Calculations on Ca₄ZrNb₃N₈ (R3̄m) with DFT-r2SCAN yield a real dielectric function ε_1(633 nm) of 5.0 and an imaginary part of the dielectric constant at a wavelength of 633 nm of 1.0.
With DFT-r2SCAN, we obtain for Zr₂AlN MAX phase a d_NN(Zr–N) of 2.27 Å and a d_NN(Zr–Al) of 2.98 Å.
With DFT-r2SCAN, we obtain for In₆SnBi (P4/mmm) a real dielectric function ε_1(633 nm) of -37 and an imaginary part of the dielectric constant at a wavelength of 633 nm of 25.
Calculations on Cr₅O₁₂ (Pbcn) with r²SCAN+U yield a d_NN(Cr–O) of 1.55 Å.
With DFT-r2SCAN, we obtain for ZrNbHgC (P3̄m1) a mean atomic volume of 16.9 Å³/atom.
With DFT-r2SCAN, we obtain for YCrSb₃ (Pbcm) a heat of formation of -0.55 eV/atom.
With DFT-HSE06, we obtain for InSnBr₂Cl (Imm2) a calculated bandgap energy of 1.09 eV.
Calculations on Pb₃Sb₂Te₂S₄ (R3̄m) with r²SCAN+rVV10 shifted to the HSE06 gap yield a RI (long-wavelength limit) of 4.22, an optical dielectric constant of 17.8, a n(589 nm) of 5.76, an optical birefringence (λ → ∞) of 0.189, a 589 nm birefringence of 0.545 and a direct-transition absorption onset at α = 1 × 10⁴ cm⁻¹ of 1.15 eV.
Calculations on LiV₂F₁₀·2H₂O (P1) with r²SCAN+U+rVV10 yield a net magnetization of 0.05 Bohr magnetons per atom.
With r²SCAN+U, we obtain for Bi₂NiSnO₆ (P2₁/c) a linear pressure coefficient of E_g of 14.2 meV/GPa, a calculated volume deformation potential of the band gap a_V of -2.26 eV, a calculated derivative of the smallest direct gap with respect to ln V of -2.48 eV, a slope of ln(magnetic moment) vs. ln(volume) of 0.00 and an incompressibility K of 160 GPa.
Calculations on Ca₅Al₉ (R3̄m) with DFT-r2SCAN yield a worst-axis ρ_0λ of 55.5 ×10⁻¹⁶ Ω m².
With r²SCAN+rVV10, we obtain for AgPoBr₄ (Cccm) a bare conduction-electron plasma energy E_p of 4.16 eV, a minimum unscreened plasma energy over polarizations of 0.24 eV, a ħω of the lowest plasmon of 3.23 eV, a width of the transparent region above the plasmon frequency of 0.00 eV, a localised surface plasmon Q factor (−ε_1/ε_2) for 633 nm light of 0.23 and a fraction of incident sunlight absorbed by an opaque specimen of 50 %.
With DFT-r2SCAN, we obtain for MgIr₂Ga₃ (Cmmm) a reflectance at 450 nm of 25 %, a reflectance at 550 nm of 42 %, a reflectance at 633 nm of 55 % and a reflectance at 650 nm of 57 %.
Calculations on Mg₄Pd₅Au (P4/mmm) with DFT-r2SCAN yield an average Bader charge of Mg of 1.59 e, an average Bader charge of Pd of -1.21 e and an average Bader charge of Au of -0.31 e.
Calculations on RbCuPuCl₅ (C2/c) with r²SCAN+rVV10 yield a VB effective density of states at 300 K of 5.8e+20 cm^-3, a valence-band separation E_v1 − E_v2 within the VBM spin channel of 0.00 eV and an E_VBM − E_VBM(opposite spin) of 0.19 eV.
With r²SCAN+rVV10, we obtain for La₂CuSe (Cmcm) an occupation n_4p per Se atom of 4.4 and a band center ε_4p − E_F of occupied Se states of -4.34 eV.
Calculations on U₂Co₃Al (P6₃/mmc) with DFT-r2SCAN (remark: metallic, and in good metals electrons carry most of the heat) yield a Pugh's ratio B/G of 2.54, a compressional wave velocity of 4.17 km/s, a transverse acoustic velocity of 2.12 km/s, an average sound velocity of 2.38 km/s, a Debye temp. of 290 K and a minimum lattice thermal conductivity of 0.78 W/(m K).
With DFT-r2SCAN, we obtain for magnesium silicide (P4/nmm) a mean atomic volume of 19.9 Å³/atom. In the lab, Mg2Si (Fm-3m) shows a volume of 21.34 Å³/atom (diffraction).
With r²SCAN+U, we obtain for Ba₂LaTi₂O₇ (I4/mmm) a shear modulus μ of 67.7 GPa, a modulus of elasticity of 174 GPa, a Poisson ratio (ν) of 0.29, a mass per unit volume of 6.12 g cm⁻³, an incompressibility K of 136 GPa and an A^U of 0.36.
Calculations on C₁₀H₁₁NO₃S (P1̄) with r²SCAN+rVV10 yield a stiffness coefficient c44 of 8.2 GPa, a stiffness coefficient c55 of 4.9 GPa, a stiffness coefficient c66 of 6.4 GPa, a stiffness coefficient c14 of -0.4 GPa, a stiffness coefficient c15 of 0.0 GPa and a stiffness coefficient c16 of 0.1 GPa.
With DFT-r2SCAN, we obtain for Ca₅Ge₃H (I4/mcm) an occupation n_4s per Ge atom of 1.7, a band center ε_4s − E_F of occupied Ge states of -7.61 eV, an occupation n_4p per Ge atom of 4.1, a band center ε_4p − E_F of occupied Ge states of -1.34 eV, an occupation n_1s per H atom of 1.6 and a band center ε_1s − E_F of occupied H states of -4.00 eV.
Calculations on EuCoSiN (P4/nmm) with DFT-r2SCAN yield a mean atomic volume of 14.3 Å³/atom.
With DFT-r2SCAN, we obtain for Pr2ZnPdO6 (P21/c) (remark: 4f levels left out) an energy above the convex hull of 0.0 meV per atom and a mass per unit volume of 7.41 g cm⁻³.
With r²SCAN+U, we obtain for Ca2CoNb2O8 (C2/c) a DOS effective mass m_d* of the conduction band of 6.2 m_e, an effective density of states in the conduction band at 300 K of 3.9e+20 cm^-3, a spacing of the two lowest conduction bands in the spin channel of the CBM of 0.00 eV, a separation between E_c↑ and E_c↓ of 0.24 eV, an effective hole mass of 6.5 m_e and a valence band DOS mass of 4.3 m_e.
With DFT-r2SCAN, we obtain for Ti₂CrCoRh₂Al₂ (P4̄m2) a local magnetic moment on Ti of -0.10 μ_B, a local magnetic moment on Cr of 2.60 μ_B and a local magnetic moment on Co of -1.51 μ_B.
With DFT-HSE06, we obtain for MnAmO₃ (Pnma) a largest sphere-integrated Am moment magnitude of 5.42 μ_B and a largest sphere-integrated Mn moment magnitude of 3.32 μ_B.
With DFT-r2SCAN, we obtain for Ca₂Ni₃Zn (P6₃/mmc) an Im ε_inter at ħω = 0.5 eV of 93, an Im ε_inter at ħω = 0.75 eV of 51, an Im ε_inter at ħω = 1 eV of 34, an Im ε_inter at ħω = 1.25 eV of 32, an Im ε_inter at ħω = 1.5 eV of 24 and an Im ε_inter at ħω = 2 eV of 17.
Calculations on SrCuBe₂F₈ (C2/m) with DFT-r2SCAN yield a hole effective mass along [010] of 6.6 m_e.
Calculations on C₁₅H₁₆O₄S (P1̄) with r²SCAN with spin–orbit coupling yield a spin splitting of the valence band of 0.00 meV, a valence-band spin-splitting constant of 0.00 eV Å, a conduction-electron spin splitting of 0.00 meV and a k-linear conduction-band spin-splitting coefficient of 0.00 eV Å.
With DFT-r2SCAN, we obtain for Li2Ta4O11 (R-3c) a VB1–VB2 splitting of 0.00 eV.
With DFT-r2SCAN, we obtain for Mg₆In₂Sn (P4₂/mnm) (remark: metallic, and in good metals electrons carry most of the heat) a Pugh's ratio B/G of 2.58, a compressional wave velocity of 4.14 km/s, a transverse acoustic velocity of 2.09 km/s, an average sound velocity of 2.35 km/s, a Debye temp. of 246 K and a minimum lattice thermal conductivity of 0.58 W/(m K).
Calculations on Rb₃UI₂Br₆ (C2/m) with r²SCAN+U yield a CBM effective mass of 30.00 m_e.